compound & symmetry & system & theory & remark & result & measured \\
\hline
Si & P4$_3$2$_1$2, tetragonal & - & GGA-PBEsol & - & largest normal-mode wavenumber at the simulation cell's Brillouin-zone center 507.0 cm-1 & - \\
C & R-3m & sheet, 4 layers & rev-vdW-DF2 & - & energy of cleavage 0.4 J m-2 & - \\
PdSi (001) surface & P2$_1$3, cubic & film thickness 4.9 Å & MACE-MPA-0 (machine-learned potential) & - & surface energy γ 0.7 J m-2 & - \\
PtS & - & slab cut parallel to the (101) plane, ~9 Å thick & optB88-vdW & - & E$_{vac}$ − E$_{CBM}$ 5.3 eV & - \\
Ga$_3$N$_2$As & P3m1, trigonal & O-on-N substitution (site 1 of 2), 1 of 8 replaced & r2SCAN meta-GGA & - & lattice constant a 3.477 angstrom; cell length c 8.617 angstrom; doped-site bond distance d$_{avg}$, averaged over the 4 nearest neighbours 2.114 angstrom; per-atom volume change ΔV/V$_0$ 1.784 % & - \\
CdSiNSb (11$\bar{2}$0) surface & P3m1, trigonal & film thickness 9.8 Å & HSE06 hybrid DFT & - & ionization potential 5.1 eV & - \\
RuZnB$_4$ (110) surface & Pmm2, orthorhombic & film thickness 4.9 Å & GGA-PBE & - & E$_{vac}$ − E$_F$ 4.4 eV & - \\
LaAu2 & P6/mmm & (10-11) surface, 10.8 Å film & r2SCAN meta-GGA & - & surface energy γ 0.8 J m-2 & - \\
moganite (SiO$_2$) & - & (001) surface plane, film thickness 3.4 Å & rigid-ion Morse (force field) & doubtful & surface energy γ 1.9 J m-2 & SiO2 (phase not stated): mean surface energy 0.2577 J/m² (powder, filler surface in air, sum of dispersion and polar components, gravimetric wetting measurement) \\
LiHS & Pmc2$_1$, orthorhombic & Mn-on-Li substitution, 25% Mn doping & HSE06 hybrid DFT & - & computed largest gap near E$_F$ 1.800 eV; computed HOMO-LUMO gap 0.516 eV; total magnetic moment per cell 4 μ_B; highest spin magnetic moment among all atomic sites 4.019 μ_B & - \\
beta-MoSi2 & P6222 & (0001) surface, 8.8 Å film & HSE06 hybrid DFT & - & computed E$_g$ 0.0 eV & - \\
Bi2Sb4Te5Se4 & - & sheet & PET-OMAD-S (machine-learned potential) & - & formation energy per atom -0.2 eV atom⁻¹ & - \\
Pt$_2$GeSi (010) surface & Pmc2$_1$, orthorhombic & film thickness 12.0 Å & GGA-PBEsol & - & surface energy γ 1.9 J m-2 & - \\
K$_4$AgAuSb$_2$ & C2/m, monoclinic & - & vdW-DF-C09 & - & average volume per atom 32 Å3/atom & - \\
LaFe$_2$Ge$_2$ (101) surface & I4/mmm, tetragonal & film thickness 3.8 Å & GGA-PBEsol & doubtful & mean density of states in a window of roughly ±0.2 eV centred on E$_F$ 1.234 states/eV per atom & - \\
CaI$_2$ (001) surface & Pnnm, orthorhombic & film thickness 6.8 Å & HSE06@PBE & - & computed smallest direct gap 4.511 eV & - \\
FeCl$_2$ & R$\bar{3}$m, rhombohedral & - & GGA-PBE & doubtful: it includes the strain energy of another functional's geometry & formation energy per atom -0.7 eV atom⁻¹ & formation enthalpy -341.8 kJ/mol, or -1.181 eV/atom (lawrencite, 298 K) \\
YNiC$_2$ & Amm2, orthorhombic & - & r2SCAN meta-GGA & - & lattice constant a 3.609 angstrom; length of lattice vector b 4.490 angstrom; cell length c 5.984 angstrom & a = 3.573, b = 4.508, c = 6.035 Å (orthorhombic CeNiC2-type, Amm2 setting, powder XRD, on the paper's own axes) \\
SrCa2Ga3Ge3H3 & R3 & - & HSE06@PBE & - & computed E$_g$ 0.9 eV & - \\
Ta$_2$VC$_3$ & I4/mmm, tetragonal & - & GGA-PBEsol & - & mean density of states in a window of roughly ±0.2 eV centred on E$_F$ 0.392 states/eV per atom & - \\
rock-salt ZrN & Fm$\bar{3}$m, cubic & - & DFT-LDA & - & mean density of states in a window of roughly ±0.4 eV centred on E$_F$ 0.314 states/eV per atom & - \\
Na3LiH4 & Pm-3m & - & GGA-PBEsol & - & transverse elastic wave velocity in the polycrystal 4.205 km/s; Θ$_D$ (elastic) 594.8 K & - \\
Ta$_4$AsP$_3$ & C2, monoclinic & - & PET-OMAD-S (machine-learned potential) & - & formation energy per atom -0.9 eV atom⁻¹ & - \\
InAl2N3 & Cm & - & GGA-PBE & doubtful & reciprocal of the direction-averaged inverse hole effective mass 1.383 mₑ & - \\